Calculated properties

Na₂Li₂Sr₂CaSi₂N₆ in No. 8 was studied in r²SCAN, where its V/N equals 13.3 Å³ per atom.
Within r²SCAN+U, InWO₄ in No. 65 is found to have a V/N of 12.1 Å³ per atom.
Within rev-vdW-DF2, La₆GeTe₅ in No. 164 is found to have a V/N of 33.1 Å³ per atom.
HgCd2ZnO4 in I-4 was studied in r²SCAN, where its V/N equals 15.3 Å³ per atom.
ordered Sn₀.₁Si₀.₉ in No. 4 was studied in r²SCAN, where its V/N equals 21.3 Å³ per atom.
Measurements on Lu4Rh7Ge6 (Im-3m) find a volume of 16.48 Å³/atom (diffraction). Within r²SCAN, Lu₄Rh₇Ge₆ in No. 229 is found to have a V/N of 16.6 Å³ per atom.
Ca₃In₂S₄ in No. 164 was studied in r²SCAN+rVV10, where its V/N equals 23.9 Å³ per atom.
LaIr₃B in No. 187 was studied in PBEsol, where its V/N equals 15.2 Å³ per atom.
Within PBEsol, LiZrNbN₃ in No. 63 is found to have a V/N of 10.6 Å³ per atom.
Within HSEsol, AuInSe₂ in No. 121 is found to have a V/N of 28.0 Å³ per atom.
Cs₂Cu₂TiGeO₆ in No. 11 was studied in r²SCAN+rVV10, where its V/N equals 19.6 Å³ per atom.
Within r²SCAN, CsGa3Th3Te3 in P-31m is found to have a V/N of 34.0 Å³ per atom.
Ni₄₃Au₁₄Al₂ in No. 147 was studied in r²SCAN, where its V/N equals 12.4 Å³ per atom.
Within r²SCAN, Hf2CN in R-3m is found to have a V/N of 12.0 Å³ per atom.
Mg₅Cd₂NiO₈ in No. 123 was studied in r²SCAN+U, where its V/N equals 10.5 Å³ per atom.
CuVO₃ in No. 74 was studied in r²SCAN+U, where its V/N equals 16.2 Å³ per atom.